According to r2SCAN, the (10-10) surface of V2GaC in P63/mmc (7.5 Å film) has a density of electronic states g(E) within roughly 0.2 eV on either side of the Fermi level of 0.765 states/eV per atom.

At the HSE06 level, a neutral Rb vacancy in RbK3Au2P2 in Pm (32-atom cell) shows a calculated maximum bandgap in the neighbourhood of the Fermi energy of 1.422 eV and a calculated energy gap between occupied and unoccupied states of 0.000 eV.

Experiment gives bulk MgWO4 (wolframite, monoclinic, P2/c) a band gap of 4.06 eV. According to PBE0@PBE, the (001) face of monoclinic MgWO4 (thickness t = 9.9 Å) has a calculated band-gap energy of 5.74 eV.

According to r2SCAN, a Bi-for-Te substitution (site 2 of 5) in Ga3AlSeTe5 in Cm (on 1 of 15 sublattice sites) has a lattice constant a of 13.92 angstrom, a length of lattice vector b of 4.145 angstrom, a c-axis lattice parameter of 12.19 angstrom, a mean distance between the dopant and its 3 nearest neighbours of 2.711 angstrom and an atomic volume change ΔΩ/Ω0 of 0.098 %.

According to LDA, VB in Pnma has a density of electronic states g(E) within roughly 0.4 eV on either side of the Fermi level of 0.311 states/eV per atom.

According to SOGGA11, a Co-for-Mg substitution (6-fold site) in Mg2SiO4 in Cmc21 (5% Co-doped) has a cell spin magnetic moment of 2.998 μ_B and a maximum spin magnetic moment on a single atom of 2.550 μ_B.

According to r2SCAN+rVV10+SOC, a neutral N interstitial in Mg14InSn in P4/mmm (32-atom simulation cell) has a density of electronic states g(E) within roughly 0.4 eV on either side of the Fermi level of 0.372 states/eV per atom.

According to optB88-vdW, a nanosheet of Hf3Zr2SSe9 in Cm (1-layer) (remark: doubtful: it includes the strain energy of another functional's geometry) has a formation enthalpy of -1.38 eV/atom.

At the r2SCAN+rVV10 level, In substituting for Mo (next to 6 Se) in NbMo3Se4Te4 in P3m1 (1 in 9) shows an energy of substitution of 2.79 eV.

At the ωB97X level, Si5CGe4 in I-4 shows a calculated band-gap energy of 5.43 eV.

At the r2SCAN level, Ni6Ga2N in Fm-3m shows a V/N of 10.7 Å^3/atom.

According to LDA, the (0001) face of Cu3Si in P63/mmc (thickness t = 8.1 Å) has a density of electronic states g(E) within roughly 0.2 eV on either side of the Fermi level of 0.264 states/eV per atom.

At the rev-vdW-DF2 level, RhAsP in P21 (remark: doubtful: it includes the strain energy of another functional's geometry) shows a formation enthalpy of -0.57 eV/atom.

At the HISS level, the (001) face of K4InBr5 in I4/m (thickness t = 13.1 Å) shows a calculated min. direct gap of 4.566 eV.

At the optB88-vdW level, an As-for-Si substitution (next to 4 Hf, 2 Si and 3 Zr) in ordered Hf0.5Zr0.5Si in Amm2 (on 1 of 12 sublattice sites) (remark: doubtful: it includes the strain energy of another functional's geometry) shows an energy of substitution of 0.53 eV.

According to rVV10, a neutral Al-on-Sb antisite (site 1 of 6) in ordered Ga0.5Al0.5Sb in Pmm2 (relative to the pure elements, supercell of 24 atoms) (remark: doubtful: it includes the strain energy of another functional's geometry) has a defect formation energy of 1.44 eV.

According to HSE06, the (100) face of CoSb2-type RhP2 (thickness t = 5.3 Å) (remark: doubtful) has a work function Φ of 5.08 eV.

According to HSE06, a neutral As vacancy defect in YScAsSe in R3m (28-atom simulation cell) has a density of electronic states g(E) within roughly 0.4 eV on either side of the Fermi level of 0.437 states/eV per atom.

According to PBEsol, Cd4ZnSSe4 in R3m has a C33 of 93.43 GPa, a C44 of 14.96 GPa, a Poisson's ratio (Voigt–Reuss–Hill average) of 0.358, a longitudinal sound speed in the polycrystalline material of 3.795 km s⁻¹, a transverse elastic wave velocity in the polycrystal of 1.785 km s⁻¹ and a ΘD (elastic) of 201.3 K.

According to PBEsol, Ta3V3Pt2 in R32 has a V/N of 15.3 Å^3/atom.

According to MACE-MPA-0 (machine-learned potential), Ni2Pt2AlSi7 in Fmm2 has a transverse elastic wave velocity in the polycrystal of 2.306 km s⁻¹ and a ΘD (elastic) of 314.4 K.

According to PBEsol, Ag5AuGe2 in Amm2 has a volumetric mass density of 10.86 g cm⁻³, an average nearest-neighbour interatomic distance of 2.835 angstrom, a lattice constant a of 4.650 angstrom, a length of lattice vector b of 5.762 angstrom, a c-axis lattice parameter of 10.06 angstrom and an average distance between Ag and its 12 nearest neighbours of 2.878 angstrom.

According to PBEsol, the (001) face of Mn4GeS8 in F-43m (thickness t = 4.6 Å) has a density of electronic states g(E) within roughly 0.2 eV on either side of the Fermi level of 0.289 states/eV per atom, a degree of spin polarisation around EF of -7.50 % and a maximum spin magnetic moment on a single atom of 1.348 μ_B.

According to MGGAC, a neutral O vacancy defect (5-fold site) in LiBa4Ta3O12 in Im-3m (40-atom simulation cell) (remark: doubtful: the moment doesn't fit the electron count, so bands are partly filled on this k-mesh) has a cell spin magnetic moment of 1.552 μ_B and a maximum spin magnetic moment on a single atom of 0.278 μ_B.